DFT results

compound	symmetry	system	expt.	theory	remark	calculated band gap [eV]
La2Sn2O7 pyrochlore	-	-	band gap 4.5 eV (pyrochlore)	HSE06 hybrid DFT	-	4.40
Ba3NiTa2O9	P-3m1	-	-	HSE06 hybrid DFT	-	4.93
Ga4As3P	P-43m	-	Ga4As3P (alloy, F-43m): band gap 1.72 eV (film, photoluminescence)	HSE06 hybrid DFT	-	1.76
ordered Cd0.75Zn0.25S	I-42m	-	-	DD-r2SCANH with spin-orbit coupling	-	2.84
AgScSe2	P2_12_12_1	-	-	r2SCANh	-	1.70
YP5O14	Pnma	-	-	r2SCAN meta-GGA	-	6.49
Ba2La3Ti3NbO15	P3c1	-	-	HSE06 hybrid DFT	-	4.51
Ba2ZnSb2	Ibam	-	-	HSE06 hybrid DFT	-	0.82
RhPd3Sb8	P2/m	-	-	r2SCAN+rVV10	-	0.00
Pb6S5	C2/m	-	-	r2SCAN+rVV10	-	0.00
Ag2SiTe2Se	Cmc2_1	-	-	HSE06 hybrid DFT	-	1.08
B20 RuGe	P213	start: r²SCAN	band gap 0.15 eV (B20 cubic, ceramic, electrical resistivity)	GW (G0W0 from r2SCAN)	-	0.29
wolframite InTaO4	P2/c	-	-	G0W0 with spin-orbit coupling	-	5.72
K3Ta3O6(BO3)2	P-62m	-	band gap 4.0 eV (tungsten bronze)	r2SCAN meta-GGA	-	3.25
LaCuOTe	P4/nmm	-	band gap 2.31 eV (P4/nmm, 298 K, bulk)	an optimally tuned hybrid with spin-orbit coupling	-	2.30
AgBiO3	R-3	-	band gap 0.87 eV (powder, UV-vis spectra)	r2SCANh	-	0.00
GeTeSe	P2_1/c	-	-	HSE06 hybrid DFT	-	1.53
Cs4Ti3S14	C2/c	-	-	HSE06 hybrid DFT	-	2.28
BiRhS	P2_13	-	-	HSE06 hybrid DFT	-	0.95
ordered Sn0.5Ge0.25Si0.25	I-42d	-	-	G0W0 with spin-orbit coupling	-	0.39
Ba2BiNbO6	R-3	-	Ba2BiNbO6 (double perovskite, R-3): band gap 2.8 eV (film, 300 K, UV-vis-NIR absorption)	r2SCANh	-	3.08
TbNi6Ge4	R-3m	-	-	r2SCAN meta-GGA	4f levels left out	0.00
Zn3BeS4	I-42m	-	-	r2SCAN meta-GGA	-	3.37
InGeO3	P-31m	-	-	HSEsol	-	3.46